Measurements on TiF2 (Fm-3m) find a volume of 11.42 Å³/atom (diffraction). When TiF2 (space group Fm-3m, cubic) is calculated with PBE, the volume per atom is 11.7 Å³/atom.
In experiments on ScBO3 (R-3c), the volume is 9.93 Å³/atom (diffraction). When calcite-type ScBO3 is calculated with r²SCAN, the volume per atom is 10.1 Å³/atom.
We ran PBEsol on alpha-Ta2C and found that its compression modulus is 273 GPa.
In the lab, CaCd2P2 (P-3m1) shows a = 4.277, c = 7.031 Å (CaAl2Si2 type, X-ray diffraction) and a density of 4.87 g/cm³ (CaAl2Si2 type, X-ray density, X-ray diffraction). We ran PBEsol on CaCd2P2 (space group P-3m1, trigonal) and found that its a-axis lattice constant is 4.252 Å, its c-axis length is 6.932 Å, its mass density is 5.002 g cm⁻³ and its mean nearest-neighbour (NN) spacing is 2.672 Å.
When In2GaN3 (space group I4/mmm, tetragonal) is calculated with PBEsol, the mass density is 8.158 g cm⁻³, the mean nearest-neighbour (NN) spacing is 2.170 Å, the a-axis lattice constant is 3.208 Å, the c-axis length is 13.50 Å and the mean In-site bond distance (CN = 6) is 2.281 Å.
When Cd (P63/mmc) is measured, the C44 is 20.25 GPa (single crystal, 300 K), the Poisson's ratio is 0.31 (hcp, 300 K, approximate), the longitudinal speed of sound is 2.8 km/s, the transverse speed of sound is 1.5 km/s (293 K, isotropic solid) and the Debye temperature is 209 K (A3). When hcp Cd is calculated with PET-OMat-S (machine-learned potential), the elastic stiffness c44 is 7.92 GPa, the VRH Poisson's ratio is 0.408, the longitudinal acoustic velocity (polycrystalline average) is 2.513 km/s, the S-wave velocity of the polycrystalline material is 0.989 km/s and the Debye temperature from elastic wave velocities is 117.9 K.
When LiNO3 (space group R-3c, rhombohedral) is calculated with LDA, the volume per atom is 8.7 Å³/atom.
When CdSe (P63mc) is measured, the band gap is 1.75 eV (n-type). We ran AM05 on wurtzite CdSe (space group P63mc) (at 1 GPa) and found that its calculated Eg (direct) is 0.606 eV.